{"formula": "cubic SrTiO3", "sg": "Pm-3m", "xc": "r²SCANh", "calculated electronic band gap [eV]": 2.94, "experiment": "band gap 3.2 eV (bulk)"}
{"formula": "CaAgP", "sg": "P-62m", "case": "+0.5% uniaxial strain along [0001]", "xc": "DFT (PBE)", "calculated electronic band gap [eV]": 0.00}
{"formula": "LuAg2", "sg": "I4/mmm", "xc": "DFT (PBEsol)", "calculated electronic band gap [eV]": 0.00}
{"formula": "MnGa₂Al", "sg": "Fm3̄m", "xc": "revPBE", "remark": "not the ground state", "calculated electronic band gap [eV]": 0.00}
{"formula": "InGaAl2O6", "sg": "R3", "case": "+1.5% uniaxial strain along [11-20]", "xc": "HSE06@PBE", "calculated electronic band gap [eV]": 4.67}
{"formula": "Si₃C₂Ge", "sg": "I4̄m2", "case": "+1.6% [110] uniaxial strain", "xc": "PBEsol+D3", "calculated electronic band gap [eV]": 0.00}
{"formula": "vacancy-ordered double perovskite Cs2TeCl6", "sg": "Fm-3m", "case": "-1.6% uniaxial strain along [110]", "xc": "HSE06 hybrid DFT", "calculated electronic band gap [eV]": 3.56, "experiment": "unstrained Cs2TeCl6 (Fm-3m): optical gap 2.51 eV (powder, optical absorption edge)"}
{"formula": "WMoS₄", "sg": "P6̄m2", "case": "(0001) biaxial strain, ε∥ = +2.25%, ε⊥ = 0", "xc": "GW (G₀W₀@LDA)", "calculated electronic band gap [eV]": 1.06, "experiment": "unstrained WMoS4 (alloy, P63/mmc): band gap 1.4 eV (photoluminescence at ambient conditions)"}
{"formula": "potassium hexachlorotellurate (K₂TeCl₆)", "sg": "P2₁/c", "xc": "HSEsol", "calculated electronic band gap [eV]": 3.62}
{"formula": "Au₅Sb", "sg": "R32", "case": "-1.6% biaxial strain parallel to (0001)", "xc": "PBE+D3(BJ)", "calculated electronic band gap [eV]": 0.00}
{"formula": "sodium hydroxide (NaOH)", "sg": "Pbcm", "xc": "HSE06@PBE", "calculated electronic band gap [eV]": 5.21}
{"formula": "rhombohedral chromium(III) bromide", "case": "ε = -1.5% along [11̄00], all other strain components zero", "xc": "rev-vdW-DF2", "calculated electronic band gap [eV]": 1.30, "experiment": "unstrained CrBr3 (R-3): optical gap 1.48 eV (1.6 K, photoluminescence)"}
{"formula": "Al₃GaN₄", "sg": "P3m1", "case": "at p = 3 GPa", "xc": "HSE06@PBE", "calculated electronic band gap [eV]": 4.59, "experiment": "Al0.75Ga0.25N (alloy, wurtzite, P63mc): band gap 5.25 eV (film, 300 K, deep-UV photoluminescence)"}
{"formula": "cubic BZO", "xc": "PBE0@PBE", "calculated electronic band gap [eV]": 5.75, "experiment": "band gap 5.3 eV (cubic perovskite)"}
{"formula": "Ni₂CuSn", "sg": "Amm2", "xc": "DFT-LDA", "calculated electronic band gap [eV]": 0.00}
{"formula": "cubic SZO", "xc": "DFT (PBE)", "calculated electronic band gap [eV]": 3.32}
{"formula": "Si2CGe", "sg": "Pm", "case": "at 4.5 GPa", "xc": "PBE+D3", "calculated electronic band gap [eV]": 0.00}
{"formula": "Al₃Ta₃N₈", "sg": "Pm", "case": "-1.5% biaxial strain parallel to (001)", "xc": "HSE06@PBE", "calculated electronic band gap [eV]": 3.09}
{"formula": "6H-SiC", "sg": "P63mc", "case": "-2% biaxial strain in the (0001) plane", "xc": "DFT (PBEsol)", "calculated electronic band gap [eV]": 1.77, "experiment": "unstrained SiC (6H, P63mc): band gap 3.0 eV (indirect)"}
{"formula": "Fe3TlTe3", "sg": "P63/m", "case": "+2.4% uniaxial strain along [0001]", "xc": "DFT-LDA", "calculated electronic band gap [eV]": 0.00}
{"formula": "Mg₃ZnSe₄", "sg": "R3̄m", "xc": "DFT (PBEsol)", "calculated electronic band gap [eV]": 0.83}
{"formula": "Rb₂PbCdCl₆", "sg": "P4/mmm", "case": "at p = 4.5 GPa", "xc": "HSE06@PBE", "calculated electronic band gap [eV]": 1.32}
{"formula": "MoW₃", "sg": "P2/m", "case": "cell parameters taken from TaW₃", "xc": "DFT (PBE)", "calculated electronic band gap [eV]": 0.00}
{"formula": "PbSnSeTe", "sg": "P4/mmm", "case": "+3% biaxial strain in the (001) plane", "xc": "DFT (PBE)", "calculated electronic band gap [eV]": 0.00}